Computed values

DFT (PBEsol) predicts that a neutral In-on-Bi antisite in InBiO4 (P2/c) (24-atom cell) (remark: doubtful) has a calculated maximum bandgap in the neighbourhood of the Fermi energy of 1.509 eV.
HSE06 hybrid DFT gives a neutral Sb-on-S antisite defect (next to 2 Sb and 1 Y) in monoclinic YK2SbS4 (P2/m) (32-atom supercell) a calculated maximum bandgap in the neighbourhood of the Fermi energy of 1.849 eV, a calculated occupied-unoccupied gap of 0.101 eV, a cell spin magnetic moment of 1 μB and a highest spin magnetic moment among all atomic sites of 0.175 μB.
HSE06 hybrid DFT predicts that a neutral Hg interstitial in triclinic ordered Cd0.8Hg0.2S0.4Se0.6 (P1) (30-atom supercell) has a calculated maximum bandgap in the neighbourhood of the Fermi energy of 0.859 eV and a calculated occupied-unoccupied gap of 0.859 eV.
RS-DDH gives ilmenite-type ZnGeO3 (R-3) a calculated maximum bandgap in the neighbourhood of the Fermi energy of 5.138 eV and a calculated occupied-unoccupied gap of 5.138 eV.
WC predicts that a neutral Cs vacancy in cubic Cs2KIrH6 (cesium potassium iridium hydride) (Fm-3m) (40-atom supercell) has a calculated maximum bandgap in the neighbourhood of the Fermi energy of 2.770 eV and a calculated occupied-unoccupied gap of 0.000 eV.
MVS gives an In dopant on a Ge site in wurtzite-derived MgGeN2 (1 in every 8 substituted) a calculated maximum bandgap in the neighbourhood of the Fermi energy of 3.255 eV and a calculated occupied-unoccupied gap of 0.000 eV. Measurements on MgGeN2 (Pna21) find a band gap of 4.28 eV (film, optical transmittance).
DSH predicts that a neutral N vacancy (next to 1 S and 1 V) in triclinic VS2N3Cl2 (P-1) (32-atom supercell) has a calculated maximum bandgap in the neighbourhood of the Fermi energy of 2.257 eV, a calculated occupied-unoccupied gap of 2.257 eV, a cell spin magnetic moment of 1 μB and a highest spin magnetic moment among all atomic sites of 1.445 μB.
r2SCAN meta-GGA predicts that a Sn dopant on an Al site (next to 2 As and 2 P) in monoclinic Al2Ga4P3As3 (Pm) (1 in every 4 substituted) has a calculated maximum bandgap in the neighbourhood of the Fermi energy of 1.040 eV and a calculated occupied-unoccupied gap of 0.000 eV.
DD-r2SCANH gives ilmenite-type SnCaO3 a calculated maximum bandgap in the neighbourhood of the Fermi energy of 6.167 eV and a calculated occupied-unoccupied gap of 6.167 eV. In experiments on it, the band gap is 4.4 eV (powder, optical absorption).
HSE06 hybrid DFT gives neutral Cu at an interstitial site in cubic Cs2NaInH6 (cesium sodium indium hydride) (Fm-3m) (40-atom supercell) a calculated maximum bandgap in the neighbourhood of the Fermi energy of 1.649 eV and a calculated occupied-unoccupied gap of 0.000 eV.
HSE06 hybrid DFT predicts that orthorhombic Ba2TiSnO6 (barium titanium tin oxide) (Amm2) has a calculated maximum bandgap in the neighbourhood of the Fermi energy of 3.816 eV and a calculated occupied-unoccupied gap of 3.816 eV.
HSE06 hybrid DFT predicts that a Fe dopant on an Al site in AlYO3 perovskite (1 in every 8 substituted) (remark: doubtful: two programs disagree under PBEsol) has a calculated maximum bandgap in the neighbourhood of the Fermi energy of 4.016 eV, a calculated occupied-unoccupied gap of 4.016 eV, a cell spin magnetic moment of 5 μB and a highest spin magnetic moment among all atomic sites of 4.140 μB.
CAM-B3LYP+SOC gives tetragonal Ba2GeTe2F2 (P-4m2) a calculated maximum bandgap in the neighbourhood of the Fermi energy of 3.090 eV and a calculated occupied-unoccupied gap of 3.090 eV.
PBE0-1/3 gives a neutral Os vacancy in NbOsSb (F-43m) (24-atom cell) (remark: doubtful: the moment doesn't fit the electron count, so bands are partly filled on this k-mesh) a calculated maximum bandgap in the neighbourhood of the Fermi energy of 0.977 eV, a calculated occupied-unoccupied gap of 0.000 eV, a cell spin magnetic moment of 1.5 μB and a highest spin magnetic moment among all atomic sites of 0.262 μB.
MGGAC gives orthorhombic HfGeSiN4 (I212121) a calculated maximum bandgap in the neighbourhood of the Fermi energy of 3.338 eV and a calculated occupied-unoccupied gap of 3.338 eV.
DFT (PBEsol) predicts that a neutral S-on-Te antisite defect (next to 1 Hg and 3 Zn) in monoclinic ordered Hg0.2Zn0.8S0.4Te0.6 (Cm) (30-atom supercell) has a calculated maximum bandgap in the neighbourhood of the Fermi energy of 0.329 eV and a calculated occupied-unoccupied gap of 0.329 eV.